Computed values

1. TiSn2Se6 (space group P-3m1), P substituting for Se (site 2 of 3), 16.7% P: PBE+D3(BJ) lattice parameter a 3.732 Å, lattice parameter c 17.15 Å, average distance from the dopant site to its 3 nearest neighbors 2.509 Å, lattice volume change on a per-atom basis -4.651 %
2. AuCoSi2 (space group Pmn21): DFT (PBE) atomic volume 14.3 A^3/atom
3. TiS3 (space group P21/m), 2D form, number of layers: 2: DFT-LDA (remark: doubtful: the gap is so narrow that the bands may be crossed or inverted) theoretical bandgap 0.14 eV; vs experiment: TiS3 (P21/m): optical gap 1.07 eV (at an unstated temperature, from the photocurrent's spectrum, on interconnected ribbons)
4. BaH2 (space group Pnma), (010) surface, 4.1 Å film: r2SCAN meta-GGA surface energy σ 0.46 J/m^2
5. Ag, (111) surface, 12.0 Å slab: SCC-DFTB (tight binding) surface energy σ 1.07 J/m^2; vs experiment: Ag (Fm-3m): mean surface energy 1.1 J/m²
6. SnOS (space group P213), (001) surface, 11.5 Å slab: DFT (PBEsol) theoretical direct gap Eg,dir 1.034 eV
7. Ca2Si3C (space group R32), neutral C vacancy, 24-atom cell: r2SCAN meta-GGA DOS within ~0.4 eV of EF 0.250 states/eV per atom
8. Cs2GeCl6 (space group Fm-3m), Cs_{i}^{×} center, 36-atom supercell: r2SCAN+rVV10 (remark: doubtful) total spin magnetic moment of the cell 0.017 μB, highest spin magnetic moment among all atomic sites 0.005 μB
9. GaScY2N4 (space group R3m), (11-20) surface, 6.6 Å slab: DFT (PBE) electron affinity 1.96 eV
10. In3AlSe4 (space group P1), 2D form, 1 layer thick: rVV10 cleaving energy 0.41 J/m^2
11. C49 ZrSi2, (001) surface, 9.1 Å slab: PET-OMat-S (machine-learned potential) surface energy σ 1.53 J/m^2
12. ZnLaPO (space group P4/nmm), Al_{Zn} center, -2.4% biaxial strain in the (001) plane (indexed on the ordered cell), 1 in 8: PW91 (remark: doubtful) total spin magnetic moment of the cell 0.006 μB, highest spin magnetic moment among all atomic sites 0.001 μB